1. rock-salt NZr (#225), at 5 GPa: PBEsol total EPC strength λ 0.666, electron MFP at 300 K 6.517 nm [observed: NZr (Fm-3m) at ambient pressure: electron–phonon coupling constant 0.6266 (by McMillan's formula)]
2. GaN2Y (#156): PBEsol (remark: without LO-TO splitting) top zone-centre optical mode 630 cm⁻¹
3. AgAl2Ti (#187): PBEsol volume per atom 16.1 Å3/atom
4. Cd2Li5 (#166): r2SCAN ΔEf -0.18 eV per atom
5. CNV2 (#187): optB88-vdW ΔEf -0.84 eV per atom
6. KI (Fm-3m): GW (G₀W₀@PBE) calculated smallest direct gap 6.080 eV [observed: band gap 6.34 eV (rock salt, mostly low-temperature values)]
7. CV2 (#164), on the lattice of Nb2C: PBE electronic DOS in a window of about ±0.2 eV centered on the Fermi energy 0.877 states/eV per atom, average vF 1.811 10⁵ m/s
8. BaF6Ti (#166): r2SCAN C33 121.0 GPa, C44 18.36 GPa, polycrystalline Poisson's ratio ν (Hill average) 0.298, polycrystalline longitudinal sound velocity 4.694 km s⁻¹, aggregate shear-wave velocity VS 2.516 km s⁻¹, Debye temperature derived from elastic moduli 345.0 K
9. AgCu2Pt (#119): MACE-MPA-0 (machine-learned potential) GH 33.02 GPa, Young's modulus (Voigt–Reuss–Hill average) 91.68 GPa, C11 150.2 GPa, C12 137.6 GPa, C13 117.4 GPa, C33 185.4 GPa
10. ordered Ge0.25Si0.75 (#42), -1% uniaxial strain along [100]: GFN1-xTB (tight binding) strain-induced change in total energy 0.883 meV/atom, uniaxial stress σ (positive in tension) -1.198 GPa
11. CMgN2 (#166), -1.2% biaxial strain in the (0001) plane: GLLB-SC electron effective mass m* 1.03 m₀
12. Al5CuMoW (#123): PBEsol electronic DOS in a window of about ±0.2 eV centered on the Fermi energy 0.117 states/eV per atom, GH 109.4 GPa, Young's modulus (Voigt–Reuss–Hill average) 267.2 GPa, C11 266.7 GPa, C12 145.5 GPa, C13 74.03 GPa
13. CaPt5 (P6/mmm): r2SCAN electronic DOS in a window of about ±0.2 eV centered on the Fermi energy 0.549 states/eV per atom, orientationally averaged unscreened plasma frequency 5.091 eV, ab-plane unscreened plasma frequency 4.703 eV, bare c-axis plasma frequency ωp,c 5.790 eV, ρ0λ averaged over transport directions 11.96 10⁻¹⁶ Ω m², ρ0λ within the basal plane 14.84 10⁻¹⁶ Ω m²
14. Ni2Si2Y (#139): PET-OMAD-S (machine-learned potential) volume per atom 14.6 Å3/atom [observed: volume 14.97 Å³/atom (diffraction)]
15. zinc-blende AlP (#216): PBEsol Tr(κL)/3 at 300 K 86.55 W/m·K, direction-averaged lattice contribution to the thermal conductivity at 300 K with every element isotopically pure 86.55 W/m·K [observed: thermal conductivity 92 W/(m K) (cubic)]
16. Zn2STe (R3m): PBEsol C33 115.5 GPa, C44 23.20 GPa, polycrystalline Poisson's ratio ν (Hill average) 0.303, polycrystalline longitudinal sound velocity 4.324 km s⁻¹, aggregate shear-wave velocity VS 2.300 km s⁻¹, Debye temperature derived from elastic moduli 267.3 K
17. Al2GaP2Sb (#8): PBEsol (remark: doubtful) total (electronic + ionic) dielectric constant 12.9
18. ordered Ta0.5Nb0.5Mo (#225), on the lattice of TaWMo2: r2SCAN bulk modulus K 262 GPa
19. Pd (#225), -3% biaxial strain in the (001) plane: r2SCAN ρ0λ within the basal plane 4.101 10⁻¹⁶ Ω m², c-axis resistivity scaling figure of merit (ρ0λ) 4.411 10⁻¹⁶ Ω m², strain-induced change in total energy 11.75 meV/atom, average in-plane normal stress (+ tensile, − compressive) -4.586 GPa
20. CuAl2-type AgIn2, -1% biaxial strain in the (001) plane: PBEsol out-of-plane strain ε⊥ for the (001) orientation 0.694 %
21. ZnO (F-43m), +2.25% biaxial strain in the (001) plane: HSE06 calculated VBM–CBM gap 2.29 eV [observed: unstrained ZnO (zinc blende, F-43m): band gap 3.27 eV]
22. Au2AgIn (P3m1): PBE (remark: doubtful) electronic DOS in a window of about ±0.2 eV centered on the Fermi energy 0.240 states/eV per atom
23. In3Pd2 (#164): r2SCAN electronic DOS in a window of about ±0.2 eV centered on the Fermi energy 0.268 states/eV per atom, orientationally averaged unscreened plasma frequency 5.790 eV, ab-plane unscreened plasma frequency 6.200 eV, bare c-axis plasma frequency ωp,c 4.870 eV, ρ0λ averaged over transport directions 14.88 10⁻¹⁶ Ω m², ρ0λ within the basal plane 13.29 10⁻¹⁶ Ω m²
24. C2SiTi (#160), -0.75% biaxial strain in the (0001) plane: HSEsol calculated smallest direct gap 2.175 eV